Computed values

| Crystal | Symmetry | System | Method | Remark | Result | observed |
|---|---|---|---|---|---|---|
| tetragonal Rb2HgF4 (rubidium mercury fluoride) | I4/mmm | - | PBE0@PBE | - | computed band gap Eg 4.49 eV | - |
| trigonal ScTaInC (scandium tantalum indium carbide) | P3m1 | P3m1-type order, 17% pairs of dissimilar atoms | PET-MAD-S 1.6 (machine-learned potential) | - | bulk modulus 108 GPa | - |
| orthorhombic Ba2SrTi3O9 (barium strontium titanium oxide) | Cmmm | uniaxially strained by -3.6% along [010] | MACE-MPA-0+D3(BJ) (machine-learned potential) | - | strain energy per atom 15.44 meV per atom; uniaxial stress (+ tensile, − compressive) -11.07 GPa | - |
| rhombohedral cadmium hexafluorozirconate | R-3m | - | SevenNet-l3i5 (machine-learned potential) | - | heat of formation -2.70 eV atom⁻¹ | - |
| rhombohedral HfTiCN | R3m | - | r2SCAN | - | average volume per atom 11.0 Å³ per atom | - |
| alpha′-CoFe | - | - | PBE | - | average volume per atom 11.5 Å³ per atom | volume 11.66 Å³/atom (diffraction) |
| double perovskite LiLa2TaO6 | - | under biaxial strain of +2% in the (001) plane, other dimensions fixed | PBEsol | - | effective mass of electrons 2.29 mₑ | - |
| orthorhombic CdHgSeTe | Pmm2 | -1% isotropic strain within the (001) plane | r2SCAN+rVV10 | - | average volume per atom 31.7 Å³ per atom | - |
| tetragonal Ge9Si | I-4m2 | -1.2% isotropic strain within the (001) plane | PET-OMat-S (machine-learned potential) | - | strain energy per atom 2.423 meV per atom; direction-averaged in-plane stress σip (positive for tension) -1.405 GPa | - |
| In3GaN4 | Pm | - | CHGNet 0.3.0+D3(BJ) (machine-learned potential) | - | average volume per atom 14.5 Å³ per atom | - |
| cubic LaPb3 intermetallic | Pm-3m | - | SCAN | - | average volume per atom 29.7 Å³ per atom | volume 30.16 Å³/atom (diffraction) |
| rhombohedral Pd3In2 intermetallic | R-3m | - | PET-OMat-S (machine-learned potential) | - | lowest q = 0 optical phonon frequency ν_opt (minus sign if imaginary) 57.77 cm⁻¹ | - |
| tungsten(IV) sulfide | - | two-dimensional structure, under an in-plane biaxial strain of +1% | PET-MAD-S 1.6+D3(BJ) (machine-learned potential) | - | strain energy per atom 3.675 meV per atom; mean in-plane stress (σxx + σyy)/2 (negative in compression) 1.989 N/m | - |
| tetragonal sodium lanthanum titanate | P4/mmm | - | MACE-MPA-0 (machine-learned potential) | without LO-TO splitting | highest optical phonon frequency at Γ 781 cm⁻¹ | - |
| monoclinic In4Ga2Sb3As3 | Cm | - | revTPSS | doubtful: it includes the strain energy of another functional's geometry | heat of formation -0.09 eV atom⁻¹ | - |
| PtS2 | P-3m1 | +1.6% biaxial strain in the (0001) plane, other dimensions held | r2SCAN+D3(BJ)-ATM | doubtful: it relaxed to a cell whose proportions differ from the given one's by over 8% | strain energy per atom 7.891 meV per atom; direction-averaged in-plane stress σip (positive for tension) 4.025 GPa | - |